awaruite (Ni3Fe), +3% biaxial strain parallel to (111) by r²SCAN → D(E) averaged from about 0.2 eV below to about 0.2 eV above E_F 0.586 states/eV per atom, mean magnitude of the group velocity on the Fermi surface 3.684 10⁵ m/s, near-E_F spin polarization -56.33 %, maximum site-projected spin moment 3.230 Bohr magnetons, energy relative to the unstrained structure 25.30 meV/atom, direction-averaged in-plane stress σ_ip (positive for tension) 11.62 GPa [experimental value: unstrained Ni3Fe (Pm-3m): ordered moment 2.97 μB (for Fe, neutron diffraction)]
rhombohedral Hf2Mo2C3 (R-3m) by MVS → D(E) averaged from about 0.2 eV below to about 0.2 eV above E_F 0.528 states/eV per atom
tetragonal TiCo2Sn (P4/mmm), +1% equibiaxial strain in (001), other strain components zero by LDA → D(E) averaged from about 0.2 eV below to about 0.2 eV above E_F 0.907 states/eV per atom, mean magnitude of the group velocity on the Fermi surface 1.853 10⁵ m/s, near-E_F spin polarization -22.79 %, maximum site-projected spin moment 0.679 Bohr magnetons [experimental value: unstrained TiCo2Sn (Fm-3m): ordered moment 1.03 μB (for Co, Moment per Co)]
Cs3Cu2I (P4/mmm) by MACE-MPA-0+D3(BJ) (machine-learned potential) → lowest Γ-point phonon frequency excluding acoustic modes (imaginary reported as negative) 17.12 cm⁻¹
hexagonal ordered Si0.5Sn0.5 (P63mc) by r²SCAN → θ_D^el 335.9 K
monoclinic La2Nb2SiO9 (C2/m) by SevenNet-0 (machine-learned potential) → ΔE_f -2.98 eV/atom
hexagonal Nb4TiC3 (P63/mmc) by GAM → average volume per atom 13.1 Å³ per atom
NaC9H7O7 (P-1), -0.5% uniaxial strain along [001] by r²SCAN → lowest Γ-point phonon frequency excluding acoustic modes (imaginary reported as negative) 56.03 cm⁻¹, ε_∞ (isotropic average) 2.615, directionally averaged long-wavelength refractive index 1.617